DFT results

Within r2SCAN meta-GGA, PbSi$_{8}$C (R3m) is found to have a calculated bandgap of 0.00 eV.
Within DFT (PBEsol), In$_{2}$Si$_{2}$O$_{7}$ (C2/m) (uniaxial [010] strain of -0.8%) is found to have a calculated bandgap of 2.91 eV.
Within HSE06 hybrid DFT, Cs$_{2}$WOCl$_{5}$ (I4mm) is found to have a calculated bandgap of 0.00 eV.
Within B3PW91, Zn$_{2}$GeTe$_{4}$ (I$\bar{4}$2m) (uniaxially strained by +1.5% along [100], zero transverse strain) is found to have a calculated bandgap of 1.77 eV.
As$_{5}$P$_{3}$ (P3m1) (uniaxial [11$\bar{2}$0] strain of +3%) was studied in HSE06+D3(BJ), where its calculated bandgap equals 0.00 eV.
Within r2SCAN meta-GGA, Cr2Sn3Ge (Amm2) (remark: doubtful: the gap is so narrow that the bands may be crossed or inverted) is found to have a calculated bandgap of 0.13 eV.
Within HSE06 hybrid DFT, TaWCN (Pm) is found to have a calculated bandgap of 0.00 eV.
Within HSE06 hybrid DFT, Ti4Ta4SiGe3 (Amm2) (+1.2% biaxial strain in the (100) plane) is found to have a calculated bandgap of 0.00 eV.
Within SG4, ordered Cd$_{0.2}$Zn$_{0.8}$Te (P3m1) (-2% (0001) biaxial strain) is found to have a calculated bandgap of 0.77 eV.
Within MN12-SX, wurtzite MgSe (P6$_{3}$mc) (-1.5% (10$\bar{1}$0) biaxial strain) is found to have a calculated bandgap of 3.72 eV. Experiment gives unstrained MgSe (zincblende, F-43m) a band gap of 4.0 eV.
Within evGW0@r2SCAN, half-Heusler TiPtGe (F$\bar{4}$3m) (+1.5% (110) biaxial strain) is found to have a calculated bandgap of 1.23 eV.
Within HSE06 hybrid DFT, LaYSc$_{2}$Sb$_{2}$ (Imma) is found to have a calculated bandgap of 0.00 eV.
Cu$_{2}$CrAlO$_{4}$ (C2/m) was studied in HSE06 hybrid DFT, where its calculated bandgap equals 3.50 eV. In the lab, Cu2CrAlO4 (alloy, R-3m) shows a smallest direct gap of 3.17 eV (film, transmittance).
Within r2SCAN meta-GGA, Mg$_{2}$BeCd$_{3}$Te$_{6}$ (P3m1) is found to have a calculated bandgap of 1.64 eV.
Within rSCAN, SrAl$_{2}$S$_{4}$ (I422) is found to have a calculated bandgap of 4.31 eV.
TaSnS$_{2}$Se$_{2}$ (C2/m) was studied in HISS, where its calculated bandgap equals 0.00 eV.
Within B3PW91, Ag$_{2}$CdGeCl$_{6}$ (R3) is found to have a calculated bandgap of 4.01 eV.
Hg$_{3}$SeTe$_{2}$ (P3m1) (at the lattice parameters of Cd$_{3}$SeTe$_{2}$) was studied in sX-LDA, where its calculated bandgap equals 0.00 eV.
IrAg$_{2}$CuAl$_{4}$ (P3m1) (uniaxial [11$\bar{2}$0] strain of +1.6%) was studied in rev-vdW-DF2, where its calculated bandgap equals 0.00 eV.
Within DFT-LDA, RuO$_{4}$ (C2/c) is found to have a calculated bandgap of 2.28 eV.
LaAg$_{3}$Al$_{2}$ (P6/mmm) was studied in HSE06 hybrid DFT, where its calculated bandgap equals 0.00 eV.
Within HSE06 hybrid DFT, LaScAs (P4/nmm) (at the lattice parameters of SrScAs) is found to have a calculated bandgap of 0.00 eV.
Within rMGGAC, Al$_{2}$O$_{3}$ (Cmc2$_{1}$) (+3% (001) biaxial strain) is found to have a calculated bandgap of 5.10 eV. When unstrained Al2O3 (phase not stated) is measured, the band gap is 9.2 eV.
Within r2SCAN meta-GGA, HfTaO4 (I41md) is found to have a calculated bandgap of 0.00 eV.